{"compound": "monoclinic Mg2Pt2Si3", "space_group": "C2/m", "method": "DFT-PBEsol", "ΔHf [eV atom⁻¹]": -0.6}
{"compound": "orthorhombic MoPt3NiSi7", "space_group": "Pmm2", "method": "PET-OMat-S (machine-learned potential)", "atomic volume [Å^3/atom]": 16}
{"compound": "monoclinic Ca5Pt4", "space_group": "C2/m", "method": "MACE-MPA-0 (machine-learned potential)", "atomic volume [Å^3/atom]": 24}
{"compound": "YTiVIr2", "space_group": "I-4m2", "system": "on the lattice of YTiNbIr2", "method": "DFT-HSE06", "DOS within ~0.2 eV of EF [states/eV per atom]": 0.505}
{"compound": "vacancy-ordered double perovskite Cs2PtCl6", "space_group": "Fm-3m", "system": "+1.6% uniaxial strain along [110]", "expt.": "unstrained Cs2PtCl6 (Fm-3m): optical gap = 2.16 eV (powder)", "method": "DSH", "computed direct band gap [eV]": 5.153}
{"compound": "rhombohedral Pt3SeS5", "space_group": "R3", "method": "PET-OMAD-S (machine-learned potential)", "remark": "doubtful: it includes the strain energy of another functional's geometry", "ΔHf [eV atom⁻¹]": -0.4}
{"compound": "rhombohedral Ru2CoNi2Al3", "space_group": "R3m", "method": "PET-OMat-S (machine-learned potential)", "Hill shear modulus [GPa]": 71.88, "E_Hill [GPa]": 190.5, "elastic modulus C11 [GPa]": 313.1, "elastic modulus C12 [GPa]": 131.1, "elastic modulus C13 [GPa]": 103.2, "elastic modulus C33 [GPa]": 335.2}
{"compound": "rhombohedral WAl5", "space_group": "R32", "system": "(10-10) in-plane biaxial strain of +1%", "expt.": "unstrained WAl5 (δ, hexagonal, P63): density = 5.71 g/cm³ (X-ray)", "method": "DFT-r2SCAN", "c-axis lattice parameter [Å]": 13.26, "ρ_calc [g cm⁻³]": 5.752, "mean nearest-neighbour distance [Å]": 2.729, "minimum first-shell distance around W [Å]": 2.734, "longest W–neighbour distance in the first coordination sphere [Å]": 2.846, "ε⊥ (normal to the (10-10) plane) [%]": -0.559}
{"compound": "scrutinyite-type SnO2", "system": "+2.4% [001] uniaxial strain", "expt.": "unstrained SnO2 (P42/mnm): volume = 11.91 Å³/atom (diffraction)", "method": "DFT-r2SCAN", "atomic volume [Å^3/atom]": 12}
{"compound": "orthorhombic ZrSO", "space_group": "Pnma", "method": "rVV10", "K0 [GPa]": 104}
{"compound": "tetragonal Mn2Ir2Co2GaSi", "space_group": "P-4m2", "method": "HISS", "magnetic moment [μB/atom]": 1.3}
{"compound": "tetragonal Zn4Cu3", "space_group": "I4/mmm", "system": "+3% [110] uniaxial strain", "method": "DFT-r2SCAN", "a [Å]": 3.031, "c-axis lattice parameter [Å]": 19.63, "ρ_calc [g cm⁻³]": 8.327, "mean nearest-neighbour distance [Å]": 2.511, "minimum first-shell distance around Cu [Å]": 2.497, "longest Cu–neighbour distance in the first coordination sphere [Å]": 3.031}
{"compound": "tetragonal Rb2ZnSnTe4", "space_group": "I-42m", "system": "constrained to the Rb2CdSnTe4 lattice", "method": "PET-OMAD-S+D3(BJ) (machine-learned potential)", "Hill shear modulus [GPa]": 13.84, "E_Hill [GPa]": 34.10, "elastic modulus C11 [GPa]": 37.91, "elastic modulus C12 [GPa]": 13.17, "elastic modulus C13 [GPa]": 9.81, "elastic modulus C33 [GPa]": 50.20}
{"compound": "tetragonal Sc2Cu2In", "space_group": "P4/mbm", "method": "DFT-r2SCAN", "R at 589 nm [%]": 50.91, "refractive index at 589 nm": 2.825, "extinction coefficient at 589 nm": 2.896, "refractive index at 193 nm": 1.373, "extinction coefficient at 193 nm": 1.996}
{"compound": "rhombohedral La2SiBr2", "space_group": "R-3m", "method": "rVV10", "Hill shear modulus [GPa]": 15.19, "E_Hill [GPa]": 38.67, "elastic modulus C11 [GPa]": 67.30, "elastic modulus C12 [GPa]": 19.96, "elastic modulus C13 [GPa]": 16.20}
{"compound": "orthorhombic SrCaZnP2", "space_group": "Cmc21", "method": "AM05", "atomic volume [Å^3/atom]": 23}
{"compound": "trigonal SrLaPt2P2", "space_group": "P-3m1", "system": "(0001) in-plane biaxial strain of -2%", "method": "PET-OMat-S (machine-learned potential)", "atomic volume [Å^3/atom]": 21}
{"compound": "trigonal Mg2PbCl6", "space_group": "P-31m", "system": "(0001) in-plane biaxial strain of +1.5%", "method": "TM", "remark": "doubtful", "effective mass of electrons [m₀]": 0.86}
{"compound": "orthorhombic CI3F", "space_group": "Pnma", "method": "PET-MAD-S 1.6+D3(BJ) (machine-learned potential)", "softest optical mode frequency at q = 0 (negative if unstable) [cm^-1]": 15.16}
{"compound": "orthorhombic RuF2I2", "space_group": "Cmmm", "method": "MS-PBEl", "remark": "not the ground state; doubtful: it includes the strain energy of another functional's geometry", "ΔHf [eV atom⁻¹]": -0.8}
{"compound": "monoclinic HgPbSSe", "space_group": "P2/m", "system": "at 6 GPa", "method": "PET-MAD-S 1.6 (machine-learned potential)", "atomic volume [Å^3/atom]": 23}
{"compound": "monoclinic Mn2As2O7", "space_group": "C2/m", "system": "↑↓↑↓ spin stacking of (100) planes", "expt.": "Mn2As2O7 (C2/m): volume = 12.57 Å³/atom (295 K, diffraction)", "method": "DFT-r2SCAN", "atomic volume [Å^3/atom]": 13}
{"compound": "tetragonal La3Mg4Lu", "space_group": "P4/mmm", "system": "under biaxial strain of +2.25% in the (001) plane, other dimensions fixed", "method": "DFT-r2SCAN", "DOS within ~0.2 eV of EF [states/eV per atom]": 1.150, "E(ε) − E(0) [meV atom⁻¹]": 7.517, "average in-plane stress (tensile positive) [GPa]": 1.619}
{"compound": "orthorhombic W2IrAg", "space_group": "Pmm2", "system": "at 4 GPa", "method": "DFT-r2SCAN", "DOS within ~0.2 eV of EF [states/eV per atom]": 0.622, "mean carrier speed at the Fermi energy [10⁵ m/s]": 4.113}